We ran hybrid DFT (HSE06) on FePTe (P21/c) and found that its calculated band-gap energy is 1.87 eV. When CaCo3SnGe (P-6m2) (on the lattice of CaRh3SnGe) is calculated with DFT (r2SCAN), the calculated band-gap energy is 0.00 eV. When ZrWB4 (Immm) is calculated with PBEsol+SOC, the calculated band-gap energy is 0.00 eV. We ran DFT (r2SCAN) on KCd<sub>2</sub>BO<sub>3</sub>BrCl (R3, #146) and found that its calculated band-gap energy is 2.99 eV. When Pb2Mg2S3Se (Pmm2) is calculated with GW (G0W0 from r2SCAN), the calculated band-gap energy is 1.72 eV. We ran hybrid DFT (HSE06) on ordered Cd<sub>0.5</sub>Mg<sub>0.5</sub>S<sub>0.25</sub>Te<sub>0.5</sub>Se<sub>0.25</sub> (Amm2, #38) and found that its calculated band-gap energy is 1.99 eV. When TaPO (P2<sub>1</sub>/c, #14) is calculated with DFT-PBEsol, the calculated band-gap energy is 0.00 eV. We ran DFT-PBEsol on LaAu2ZnAl (I-4m2) and found that its calculated band-gap energy is 0.00 eV. Experiment gives Ca3GeO (Imma) a band gap of 0.8 eV (powder, diffuse reflectance). We ran TPSS on Ca3GeO (Imma) and found that its calculated band-gap energy is 0.17 eV. Measurements on CdSiP2 (I-42d) at ambient pressure find a band gap of 2.25 eV. We ran DFT-PBEsol on CdSiP<sub>2</sub> chalcopyrite (under an applied pressure of 0.5 GPa) and found that its calculated band-gap energy is 1.23 eV. We ran DFT-PBEsol on ScAsSe (I4/mmm, #139) and found that its calculated band-gap energy is 0.00 eV. We ran r2SCAN0 on SrLu2S2H4 (I4/mmm) (+1% uniaxial strain along [100]) and found that its calculated band-gap energy is 2.11 eV. We ran MS-B86bl on ordered AlP<sub>0.5</sub>As<sub>0.5</sub> (Pmn2<sub>1</sub>, #31) and found that its calculated band-gap energy is 1.68 eV. We ran HISS on ordered Ba<sub>0.5</sub>Sr<sub>0.5</sub>Bi<sub>5</sub> (C2/m, #12) (strained +6.75% in shear between [010] and [100]) (remark: doubtful: it relaxed to a cell whose proportions differ from the given one's by over 8%) and found that its calculated band-gap energy is 0.00 eV. We ran hybrid DFT (HSE06) on Y<sub>4</sub>SbP<sub>2</sub>Se (P2/m, #10) and found that its calculated band-gap energy is 0.00 eV. We ran hybrid DFT (HSE06) on HfZr<sub>2</sub>O (Cmmm, #65) (lattice fixed to that of HfTi<sub>2</sub>O) and found that its calculated band-gap energy is 0.00 eV. When HfFeIrTl (F-43m) is calculated with PBEsol+DMFT, the calculated band-gap energy is 0.00 eV. When ordered Zr<sub>3.5</sub>Ti<sub>0.5</sub>CN (Imm2, #44) is calculated with DFT (LDA), the calculated band-gap energy is 0.00 eV. We ran DFT (LDA) on Li5PS (P4/mmm) (+1.6% uniaxial strain along [001]) and found that its calculated band-gap energy is 1.26 eV. When GaAl2N2P (P3m1) (-2.25% uniaxial strain along [11-20]) is calculated with hybrid DFT (HSE06), the calculated band-gap energy is 0.00 eV. When In<sub>2</sub>LuAlSe<sub>2</sub>S<sub>4</sub> (P1, #1) is calculated with hybrid DFT (HSE06), the calculated band-gap energy is 1.95 eV. We ran HSE06+D3(BJ) on ZrSn2S3Se3 (P3m1) (+1% biaxial strain in the (0001) plane, other dimensions held) and found that its calculated band-gap energy is 1.18 eV. We ran DFT (LDA) on VIr<sub>2</sub>Rh (P4/mmm, #123) (-2% equibiaxial strain in (110)) and found that its calculated band-gap energy is 0.00 eV. Experimentally, Si0.5Ge0.5 (alloy, amorphous) has an optical gap of 1.43 eV (film, hydrogenated a-Si,Ge:H, about 50 at.% Ge, magnetron sputtered, Tauc plot). We ran PBE0-1/3 on zinc blende Si<sub>0.5</sub>Ge<sub>0.5</sub> (under an applied pressure of 6 GPa) and found that its calculated band-gap energy is 2.12 eV. When Be<sub>2</sub>Zn<sub>3</sub>Se<sub>5</sub> (R3m, #160) is calculated with DD-r2SCANH+SOC, the calculated band-gap energy is 3.41 eV. We ran r2SCAN+SOC on Heusler LiAg<sub>2</sub>In and found that its calculated band-gap energy is 0.00 eV. We ran DFT-PBEsol on PdAgO<sub>2</sub> (C2/m, #12) and found that its calculated band-gap energy is 0.22 eV. When ordered InSbS<sub>1.5</sub>Te<sub>1.5</sub> (R-3m, #166) is calculated with HISS+SOC, the calculated band-gap energy is 0.00 eV. When ZrNiSi (P6<sub>3</sub>mc, #186) (lattice fixed to that of TiNiSi) is calculated with SOGGA, the calculated band-gap energy is 0.00 eV. Measurements on CuAlTe2 (I-42d) find a band gap of 2.06 eV. We ran hybrid DFT (HSE06) on CuAlTe<sub>2</sub> (I-42d, #122) and found that its calculated band-gap energy is 2.22 eV. In the lab, LaNbO4 (C2/c) shows a band gap of 4.35 eV (monoclinic fergusonite, powder, UV-vis diffuse reflectance). We ran hybrid DFT (HSE06) on m-LaNbO<sub>4</sub> and found that its calculated band-gap energy is 5.37 eV. In experiments on BeGeN2 (Pmc21), the band gap is 4.9 eV (powder, diffuse reflectance). We ran DFT (r2SCAN) on chalcopyrite BeGeN<sub>2</sub> and found that its calculated band-gap energy is 3.79 eV.